Computed values

compound	space group	case	functional	result	measured
layered alpha-AlLiO2	-	temperature: 300, carriers: electrons, doping: 19	AMSET in r2SCAN	AMSET electron drift mobility at T = 300 K 128 cm2/V·s; Seebeck coefficient calculated with AMSET at 300 K and an electron concentration of 10¹⁹ cm⁻³ -187 uV/K; maximum n-type power factor at 300 K (AMSET) 4.6 μW/(cm K²)	-
AlCu2GaSe4	No. 82	-	AMSET without the carriers' screening of phonons (r2SCAN's bands fitted to HSE06's, with spin-orbit coupling)	AMSET electron drift mobility at T = 300 K 828 cm2/V·s; maximum n-type power factor at 300 K (AMSET) 5.0 μW/(cm K²); Seebeck coefficient calculated with AMSET at 300 K and an electron concentration of 10¹⁹ cm⁻³ -100 uV/K; zT_max (n-type, 300 K, assumed κ_lat) 0.13; AMSET-calculated n-type mobility at 300 K along the axis with the second-highest mobility 799 cm2/V·s; 1/τ_POP (electrons, pure crystal, 300 K) 13.2 per ps	-
As3SbSi2Zn2	No. 5	-	AMSET without the carriers' screening of phonons (r2SCAN's bands fitted to HSE06's, with spin-orbit coupling)	AMSET electron drift mobility at T = 300 K 1754 cm2/V·s; maximum n-type power factor at 300 K (AMSET) 11.9 μW/(cm K²); Seebeck coefficient calculated with AMSET at 300 K and an electron concentration of 10¹⁹ cm⁻³ -126 uV/K; zT_max (n-type, 300 K, assumed κ_lat) 0.27; AMSET-calculated n-type mobility at 300 K along the axis with the second-highest mobility 1925 cm2/V·s; 1/τ_POP (electrons, pure crystal, 300 K) 5.1 per ps	-
Ba2GaTe5Y	No. 36	-	AMSET without the carriers' screening of phonons (r2SCAN's bands fitted to HSE06's, with spin-orbit coupling)	AMSET electron drift mobility at T = 300 K 67 cm2/V·s; maximum n-type power factor at 300 K (AMSET) 2.8 μW/(cm K²); Seebeck coefficient calculated with AMSET at 300 K and an electron concentration of 10¹⁹ cm⁻³ -173 uV/K; zT_max (n-type, 300 K, assumed κ_lat) 0.07; AMSET-calculated n-type mobility at 300 K along the axis with the second-highest mobility 65 cm2/V·s; 1/τ_POP (electrons, pure crystal, 300 K) 94.4 per ps	-
chalcopyrite ZnGeP2	I-42d	-	AMSET without the carriers' screening of phonons (r2SCAN's bands fitted to HSE06's, with spin-orbit coupling)	AMSET electron drift mobility at T = 300 K 708 cm2/V·s; maximum n-type power factor at 300 K (AMSET) 34.1 μW/(cm K²); Seebeck coefficient calculated with AMSET at 300 K and an electron concentration of 10¹⁹ cm⁻³ -277 uV/K; zT_max (n-type, 300 K, assumed κ_lat) 0.66; AMSET-calculated n-type mobility at 300 K along the axis with the second-highest mobility 564 cm2/V·s; 1/τ_POP (electrons, pure crystal, 300 K) 6.3 per ps	-
Bi2In4S9	P-3c1	-	AMSET without the carriers' screening of phonons (r2SCAN's bands fitted to HSE06's, with spin-orbit coupling)	AMSET electron drift mobility at T = 300 K 92 cm2/V·s; maximum n-type power factor at 300 K (AMSET) 2.8 μW/(cm K²); Seebeck coefficient calculated with AMSET at 300 K and an electron concentration of 10¹⁹ cm⁻³ -158 uV/K; zT_max (n-type, 300 K, assumed κ_lat) 0.07; AMSET-calculated n-type mobility at 300 K along the axis with the second-highest mobility 111 cm2/V·s; 1/τ_POP (electrons, pure crystal, 300 K) 54.5 per ps	-
Bi3InSe6	No. 160	-	AMSET without the carriers' screening of phonons (r2SCAN's bands fitted to HSE06's, with spin-orbit coupling)	AMSET electron drift mobility at T = 300 K 164 cm2/V·s; maximum n-type power factor at 300 K (AMSET) 3.0 μW/(cm K²); Seebeck coefficient calculated with AMSET at 300 K and an electron concentration of 10¹⁹ cm⁻³ -121 uV/K; zT_max (n-type, 300 K, assumed κ_lat) 0.08; AMSET-calculated n-type mobility at 300 K along the axis with the second-highest mobility 209 cm2/V·s; 1/τ_POP (electrons, pure crystal, 300 K) 45.6 per ps	-
In4Se3S	Cm	temperature: 300, bands: hse06, carriers: electrons, doping: 19	AMSET without the carriers' screening of phonons (r2SCAN's bands fitted to HSE06's, with spin-orbit coupling)	AMSET electron drift mobility at T = 300 K 489 cm2/V·s; AMSET-calculated n-type mobility at 300 K along the axis with the second-highest mobility 448 cm2/V·s; ratio of POP to total scattering rate for electrons in the pristine crystal at T = 300 K 97 %; 1/τ_POP (electrons, pure crystal, 300 K) 23.4 per ps; μn from AMSET at 300 K and 10¹⁹ electrons/cm³ 227 cm2/V·s; n-type electrical conductivity from AMSET at a carrier density of 10¹⁹ cm⁻³ and T = 300 K 363 S/cm	-
In2Se4Te	No. 87	-	AMSET without the carriers' screening of phonons (r2SCAN's bands fitted to HSE06's, with spin-orbit coupling)	AMSET electron drift mobility at T = 300 K 131 cm2/V·s; maximum n-type power factor at 300 K (AMSET) 8.8 μW/(cm K²); Seebeck coefficient calculated with AMSET at 300 K and an electron concentration of 10¹⁹ cm⁻³ -218 uV/K; zT_max (n-type, 300 K, assumed κ_lat) 0.22; AMSET-calculated n-type mobility at 300 K along the axis with the second-highest mobility 135 cm2/V·s; 1/τ_POP (electrons, pure crystal, 300 K) 56.4 per ps	-
Be4Te3Se	P-4m2	temperature: 300, carriers: electrons, doping: 19	AMSET, without screening, in r2SCAN with spin-orbit coupling	AMSET electron drift mobility at T = 300 K 378 cm2/V·s; Seebeck coefficient calculated with AMSET at 300 K and an electron concentration of 10¹⁹ cm⁻³ -209 uV/K; maximum n-type power factor at 300 K (AMSET) 7.8 μW/(cm K²)	-
Ge4Se3S	P-1	-	AMSET without the carriers' screening of phonons (r2SCAN's bands fitted to HSE06's, with spin-orbit coupling)	AMSET electron drift mobility at T = 300 K 190 cm2/V·s; maximum n-type power factor at 300 K (AMSET) 40.4 μW/(cm K²); Seebeck coefficient calculated with AMSET at 300 K and an electron concentration of 10¹⁹ cm⁻³ -312 uV/K; zT_max (n-type, 300 K, assumed κ_lat) 0.71; AMSET-calculated n-type mobility at 300 K along the axis with the second-highest mobility 115 cm2/V·s; 1/τ_POP (electrons, pure crystal, 300 K) 25.5 per ps	-
Mg2Te3Zn	No. 9	-	AMSET without the carriers' screening of phonons (r2SCAN's bands fitted to HSE06's, with spin-orbit coupling)	AMSET electron drift mobility at T = 300 K 292 cm2/V·s; maximum n-type power factor at 300 K (AMSET) 2.8 μW/(cm K²); Seebeck coefficient calculated with AMSET at 300 K and an electron concentration of 10¹⁹ cm⁻³ -110 uV/K; zT_max (n-type, 300 K, assumed κ_lat) 0.08; AMSET-calculated n-type mobility at 300 K along the axis with the second-highest mobility 291 cm2/V·s; 1/τ_POP (electrons, pure crystal, 300 K) 32.9 per ps	-
Ga4Se3Te	No. 186	-	AMSET without the carriers' screening of phonons (r2SCAN's bands fitted to HSE06's, with spin-orbit coupling)	AMSET electron drift mobility at T = 300 K 600 cm2/V·s; maximum n-type power factor at 300 K (AMSET) 6.7 μW/(cm K²); Seebeck coefficient calculated with AMSET at 300 K and an electron concentration of 10¹⁹ cm⁻³ -118 uV/K; zT_max (n-type, 300 K, assumed κ_lat) 0.13; AMSET-calculated n-type mobility at 300 K along the axis with the second-highest mobility 639 cm2/V·s; 1/τ_POP (electrons, pure crystal, 300 K) 17.0 per ps	-
FNbO4Zr	No. 17	temperature: 300, carriers: electrons, doping: 19	AMSET in r2SCAN with spin-orbit coupling	AMSET electron drift mobility at T = 300 K 10 cm2/V·s; Seebeck coefficient calculated with AMSET at 300 K and an electron concentration of 10¹⁹ cm⁻³ -400 uV/K; maximum n-type power factor at 300 K (AMSET) 10.9 μW/(cm K²)	-
orthorhombic GeN2Zn	-	-	AMSET without the carriers' screening of phonons (r2SCAN's bands fitted to HSE06's, with spin-orbit coupling)	AMSET electron drift mobility at T = 300 K 839 cm2/V·s; maximum n-type power factor at 300 K (AMSET) 4.2 μW/(cm K²); Seebeck coefficient calculated with AMSET at 300 K and an electron concentration of 10¹⁹ cm⁻³ -101 uV/K; zT_max (n-type, 300 K, assumed κ_lat) 0.12; AMSET-calculated n-type mobility at 300 K along the axis with the second-highest mobility 827 cm2/V·s; 1/τ_POP (electrons, pure crystal, 300 K) 7.8 per ps	GeN2Zn (alloy, P63mc): electron mobility 17 cm²/(V s) (film, 295 K, Hall mobility, Hall effect)
GeSe2	No. 122	-	AMSET without the carriers' screening of phonons (r2SCAN's bands fitted to HSE06's, with spin-orbit coupling)	AMSET electron drift mobility at T = 300 K 27 cm2/V·s; maximum n-type power factor at 300 K (AMSET) 6.0 μW/(cm K²); Seebeck coefficient calculated with AMSET at 300 K and an electron concentration of 10¹⁹ cm⁻³ -324 uV/K; zT_max (n-type, 300 K, assumed κ_lat) 0.16; AMSET-calculated n-type mobility at 300 K along the axis with the second-highest mobility 22 cm2/V·s; 1/τ_POP (electrons, pure crystal, 300 K) 75.7 per ps	GeSe2 (amorphous): electron mobility 0.14 cm²/(V s) (298 K, drift mobility)